Calculated properties

* CdZnSSe (P3m1), -2.4% uniaxial strain along [0001]: DFT (PBEsol) (remark: without LO-TO splitting) highest Γ-point phonon frequency 286 cm^-1
* cubic Au$_{4}$NF (P-43m, no. 215): DFT (PBEsol) (remark: without LO-TO splitting) highest Γ-point phonon frequency 668 cm^-1
* trigonal Se (P3221), -0.75% uniaxial strain along [11-20]: revPBE+D3 (remark: without LO-TO splitting) highest Γ-point phonon frequency 212 cm^-1; vs measured: unstrained Se (P3221): highest zone-centre phonon 237 cm⁻¹ (Raman-active A1 mode)
* tetragonal Ga$_{4}$PN$_{2}$Sb (I-42m, no. 121): PBE+D3(BJ) (remark: without LO-TO splitting) highest Γ-point phonon frequency 451 cm^-1
* WC-type vanadium carbide: r2SCAN meta-GGA (remark: without LO-TO splitting) highest Γ-point phonon frequency 512 cm^-1
* WMoIrCu (Pmm2): SevenNet-0 (machine-learned potential) (remark: without LO-TO splitting) highest Γ-point phonon frequency 208 cm^-1
* InGa2AlSb4 (Pmm2), at 6 GPa: DFT (PBEsol) (remark: without LO-TO splitting) highest Γ-point phonon frequency 353 cm^-1
* tetragonal FeNi$_{2}$ (I4/mmm, no. 139): EAM (force field) (remark: without LO-TO splitting) highest Γ-point phonon frequency 431 cm^-1
* MoNb7N8 (P2/m): PET-OMat-S (machine-learned potential) (remark: without LO-TO splitting) highest Γ-point phonon frequency 564 cm^-1
* hexagonal InGa$_{2}$Sb$_{3}$ (P6$_{3}$mc, no. 186): DFT-LDA (remark: without LO-TO splitting) highest Γ-point phonon frequency 216 cm^-1
* monoclinic TaW$_{3}$CN$_{3}$ (Cm, no. 8): PET-OMAD-S (machine-learned potential) (remark: without LO-TO splitting) highest Γ-point phonon frequency 741 cm^-1
* triclinic SnGeSb$_{4}$Se$_{8}$ (P1, no. 1): SevenNet-l3i5+D3(BJ) (machine-learned potential) (remark: without LO-TO splitting) highest Γ-point phonon frequency 198 cm^-1
* zinc-blende ZnS (F-43m): SevenNet-l3i5 (machine-learned potential) (remark: without LO-TO splitting) highest Γ-point phonon frequency 249 cm^-1; vs measured: highest zone-centre phonon 278 cm⁻¹ (at 16 K, by Raman scattering)
* B3 aluminum phosphide, shear strain of +1.12% between the [110] and [001] directions: PET-OMAD-S (machine-learned potential) (remark: without LO-TO splitting) highest Γ-point phonon frequency 433 cm^-1; vs measured: unstrained AlP (F-43m): zone-centre TO phonon 54.6 meV (300 K)
* rhombohedral Al$_{2}$PBi (R-3m, no. 166), keeping the Al$_{2}$PSb lattice: SevenNet-l3i5 (machine-learned potential) (remark: without LO-TO splitting) highest Γ-point phonon frequency 284 cm^-1
* trigonal InBNSb (P3m1, no. 156), under biaxial strain of +2.4% in the (0001) plane, other dimensions fixed: PET-MAD-S 1.6 (machine-learned potential) (remark: without LO-TO splitting) highest Γ-point phonon frequency 877 cm^-1
* tetragonal Ca$_{4}$Ga$_{2}$Mn$_{2}$O$_{11}$ (P4/mmm, no. 123): PET-OMat-S (machine-learned potential) (remark: not the ground state; without LO-TO splitting) highest Γ-point phonon frequency 876 cm^-1
* α-gallium oxide: DFT (PBE) (remark: without LO-TO splitting) highest Γ-point phonon frequency 643 cm^-1; vs measured: Ga2O3 (corundum, R-3c): highest zone-centre phonon 686.7 cm⁻¹ (film, Raman scattering)
* tetragonal MnCoPd (I4mm, no. 107): PET-OMat-S (machine-learned potential) (remark: without LO-TO splitting) highest Γ-point phonon frequency 237 cm^-1
* hexagonal ordered FeSe$_{0.5}$S$_{0.5}$ (P-6m2, no. 187), keeping the Ti$_{2}$SeS lattice: DFT (PBE) (remark: without LO-TO splitting) highest Γ-point phonon frequency 223 cm^-1
* cubic tungsten trioxide, ε_[001] = -1%, uniaxial: rev-vdW-DF2 (remark: without LO-TO splitting) highest Γ-point phonon frequency 620 cm^-1
* orthorhombic Sc$_{2}$AlN$_{3}$ (Immm, no. 71), (001) biaxial strain, ε = +1.5%: CHGNet 0.3.0+D3(BJ) (machine-learned potential) (remark: without LO-TO splitting) highest Γ-point phonon frequency 539 cm^-1
* tetragonal PtOS (P4/nmm, no. 129): PET-OMat-S (machine-learned potential) (remark: without LO-TO splitting) highest Γ-point phonon frequency 389 cm^-1
* CeOS (F-43m): MACE-MPA-0 (machine-learned potential) (remark: without LO-TO splitting) highest Γ-point phonon frequency 288 cm^-1